Computed values

Task: estimate the r2SCAN result for NbAlCo in P63/mmc.
Answer: D_calc 7.021 g/cm³, average distance from each atom to its closest neighbor 2.535 Å, length of lattice vector a 4.302 Å, unit-cell edge length c 5.277 Å and average Al-site bond length (14 nearest neighbors) 2.788 Å

Q: What does r2SCAN give for ZrIr7 intermetallic in Fm-3m (-2% uniaxial strain parallel to [110])?
A: The D_calc is 20.27 g/cm³, the average distance from each atom to its closest neighbor is 2.705 Å, the shortest center-to-vertex distance in the Zr coordination polyhedron is 2.705 Å, the d_max from Zr to its first coordination shell is 2.765 Å and the mean transverse normal strain is 0.480 %.

Q: What does PBEsol give for Sr2NaO2I in R-3m?
A: The D_calc is 3.977 g/cm³, the average distance from each atom to its closest neighbor is 2.458 Å, the length of lattice vector a is 3.954 Å, the unit-cell edge length c is 33.04 Å and the average Na-site bond length (2 nearest neighbors) is 2.166 Å.

Task: estimate the PBEsol result for the chromium ruthenium zinc nitride CrRu2ZnN in P4/mmm.
Answer: D_calc 9.225 g/cm³, average distance from each atom to its closest neighbor 2.104 Å, length of lattice vector a 3.978 Å, unit-cell edge length c 3.794 Å and average Ru-site bond length (2 nearest neighbors) 1.989 Å

Task: estimate the HSE06 result for GaAl3BAs5 in R3m (R3m ordered phase, 21% dissimilar pairs).
Answer: D_calc 4.231 g/cm³, average distance from each atom to its closest neighbor 2.338 Å, length of lattice vector a 3.893 Å and unit-cell edge length c 96.20 Å

Q: What does PBEsol give for SnSiO3 in R3m?
A: The D_calc is 6.497 g/cm³, the average distance from each atom to its closest neighbor is 1.933 Å, the length of lattice vector a is 5.200 Å and the unit-cell edge length c is 6.377 Å.

Task: estimate the HSE06 result for the sodium lithium zinc sulfide NaLiZnS2 in P3m1.
Answer: D_calc 2.875 g/cm³, average distance from each atom to its closest neighbor 2.448 Å, length of lattice vector a 3.954 Å, unit-cell edge length c 6.799 Å and average S-site bond length (4 nearest neighbors) 2.403 Å
In the lab, NaLiZnS2 (P-3m1) shows a density of 2.885 g/cm³ (calculated from X-ray cell).

Q: What does PBEsol give for Ag2ZnSnS4 (silver zinc tin sulfide) in Aem2?
A: The D_calc is 4.907 g/cm³, the average distance from each atom to its closest neighbor is 2.378 Å, the length of lattice vector a is 8.058 Å, the unit-cell edge length b is 7.985 Å and the unit-cell edge length c is 11.11 Å.
When Ag2ZnSnS4 (pirquitasite, I-4) is measured, the density is 4.822 g/cm³ (X-ray density, natural mineral).

Q: What does r2SCAN give for Li3GaN2 (lithium gallium nitride) in Ia-3 (biaxial ε∥ = -2%, (110) plane)?
A: The D_calc is 3.724 g/cm³, the average distance from each atom to its closest neighbor is 1.996 Å, the shortest center-to-vertex distance in the Li coordination polyhedron is 2.012 Å, the d_max from Li to its first coordination shell is 2.521 Å and the out-of-plane strain normal to (110) is 0.842 %.
Experiment gives unstrained Li3GaN2 (Ia-3) a density of 3.35 g/cm³ (powder).

Q: What does r²SCAN+D3(BJ) give for C4H6O4 in P21/c?
A: The D_calc is 1.535 g/cm³, the average distance from each atom to its closest neighbor is 1.154 Å, the length of lattice vector a is 3.692 Å, the unit-cell edge length b is 10.28 Å, the unit-cell edge length c is 6.836 Å and the interaxial angle β in the conventional cell is 100.0 °.
Experiment gives C4H6O4 (P21/c) a = 3.808, b = 11.742 Å (150 K, X-ray diffraction, on the paper's own axes).

Task: estimate the r2SCAN result for Sr3Ca3As4Sb2 in P-62m.
Answer: D_calc 4.145 g/cm³, average distance from each atom to its closest neighbor 2.891 Å, length of lattice vector a 8.233 Å, unit-cell edge length c 6.322 Å and mean distance between the Sb site and its first-shell neighbors 2.874 Å

Task: estimate the r2SCAN result for the strontium palladium fluoride SrPdF5 in Immm.
Answer: D_calc 4.033 g/cm³, average distance from each atom to its closest neighbor 2.034 Å, length of lattice vector a 4.263 Å, unit-cell edge length b 6.496 Å, unit-cell edge length c 8.594 Å and average Sr-site bond length (6 nearest neighbors) 2.444 Å

Q: What does r2SCAN give for Cs3ScBr6 in Fm-3m?
A: The D_calc is 3.523 g/cm³, the average distance from each atom to its closest neighbor is 3.043 Å, the length of lattice vector a is 12.03 Å and the average Sc-site bond length (6 nearest neighbors) is 2.647 Å.

Task: estimate the HSE06+D3 result for C2H6Cl2SO in P21.
Answer: D_calc 1.533 g/cm³, average distance from each atom to its closest neighbor 1.317 Å, length of lattice vector a 5.709 Å, unit-cell edge length b 7.300 Å, unit-cell edge length c 7.902 Å and interaxial angle β in the conventional cell 101.3 °

Q: What does r2SCAN give for the sodium copper zirconium selenide NaCuZrSe3 in Cmcm?
A: The D_calc is 5.199 g/cm³, the average distance from each atom to its closest neighbor is 2.562 Å, the length of lattice vector a is 3.845 Å, the unit-cell edge length b is 13.56 Å, the unit-cell edge length c is 10.16 Å and the mean distance between the Se site and its first-shell neighbors is 2.414 Å.

Task: estimate the r2SCAN result for Fe9Se10 in P-1.
Answer: D_calc 5.171 g/cm³, average distance from each atom to its closest neighbor 2.408 Å, length of lattice vector a 6.918 Å, unit-cell edge length b 7.339 Å, unit-cell edge length c 9.725 Å and mean distance between the Se site and its first-shell neighbors 2.788 Å

Q: What does r²SCAN+D3(BJ) give for CdI2-type silicon disulfide?
A: The D_calc is 2.828 g/cm³, the average distance from each atom to its closest neighbor is 2.299 Å, the length of lattice vector a is 3.272 Å, the unit-cell edge length c is 5.839 Å and the shortest Si–X distance (X any atom) is 2.299 Å.
In experiments on SiS2 (Ibam), the density is 2020 kg/m³ (298 K).

Task: estimate the HSE06 result for SrGeCl6 in Fm-3m.
Answer: D_calc 2.224 g/cm³, average distance from each atom to its closest neighbor 2.368 Å, length of lattice vector a 10.37 Å and mean distance between the Cl site and its first-shell neighbors 2.293 Å

Task: estimate the r2SCAN result for the hafnium titanium ruthenium oxide Hf2TiRuO8 in C2/m.
Answer: D_calc 7.609 g/cm³, average distance from each atom to its closest neighbor 1.983 Å, length of lattice vector a 9.381 Å, unit-cell edge length b 6.284 Å, unit-cell edge length c 4.693 Å and interaxial angle β in the conventional cell 90.65 °

Task: estimate the PBEsol result for CuSnF6 in I4/m.
Answer: D_calc 4.104 g/cm³, average distance from each atom to its closest neighbor 1.936 Å, length of lattice vector a 5.404 Å, unit-cell edge length c 8.209 Å and average Sn-site bond length (6 nearest neighbors) 1.985 Å

Q: What does r2SCAN give for BiAsS in Pnma?
A: The D_calc is 6.825 g/cm³, the average distance from each atom to its closest neighbor is 2.582 Å, the length of lattice vector a is 8.051 Å, the unit-cell edge length b is 3.792 Å, the unit-cell edge length c is 10.07 Å and the average S-site bond length (2 nearest neighbors) is 2.624 Å.

Task: estimate the r2SCAN result for La2Hf2SiO9 in C2/m.
Answer: D_calc 7.043 g/cm³, average distance from each atom to its closest neighbor 1.923 Å, length of lattice vector a 17.41 Å, unit-cell edge length b 6.049 Å, unit-cell edge length c 7.769 Å and interaxial angle β in the conventional cell 111.5 °

Task: estimate the PBEsol result for Gd2CoAl4Sn2 intermetallic in I4/mmm.
Answer: D_calc 6.586 g/cm³, average distance from each atom to its closest neighbor 2.703 Å, length of lattice vector a 4.260 Å, unit-cell edge length c 19.97 Å and average Sn-site bond length (9 nearest neighbors) 3.002 Å

Task: estimate the PBEsol result for NiRhPdGa intermetallic in F-43m (biaxial ε∥ = -1%, (001) plane).
Answer: D_calc 10.80 g/cm³, average distance from each atom to its closest neighbor 2.565 Å, shortest center-to-vertex distance in the Pd coordination polyhedron 2.565 Å, d_max from Pd to its first coordination shell 2.565 Å and out-of-plane strain normal to (001) 1.800 %